Calculated properties

r²SCAN run on hexagonal LaCu2Ni3 (P6/mmm, No. 191) finished: electronic DOS in a window of about ±0.2 eV centered on the Fermi energy = 0.557 states/eV per atom
optB88-vdW run on rhombohedral Al2GaP3 (R3, No. 146) finished: mean atomic volume = 20.9 Å³/atom
PBEsol run on cubic KAg3SnSe4 (P-43m, No. 215) finished: formation energy per atom = -0.26 eV atom⁻¹
HSE03 run on orthorhombic NiB (Cmcm, No. 63), +4.5% shear, axes [010] and [100] (remark: without LO-TO splitting) finished: highest phonon wavenumber at q = 0 (without LO–TO splitting) = 796 1/cm
PET-MAD-S 1.6 (machine-learned potential) run on WO2 (P21/c) finished: mean atomic volume = 9.8 Å³/atom; vs expt.: volume = 11.09 Å³/atom (diffraction)
r²SCAN run on hexagonal MoRhP (P-62m, No. 189) finished: D_calc = 9.356 g cm⁻³, mean nearest-neighbor separation = 2.314 Å, lattice constant a = 6.017 Å, cell length c = 3.903 Å, Mo-site bond length averaged over the 11 nearest neighbours = 2.752 Å
PBEsol run on CoSnCl2F4 (P-1) finished: formation energy per atom = -1.66 eV atom⁻¹
rVV10 run on triclinic Ta2AgBr12 (P-1, No. 2) finished: softest optical mode frequency at q = 0 (negative if unstable) = 27.17 1/cm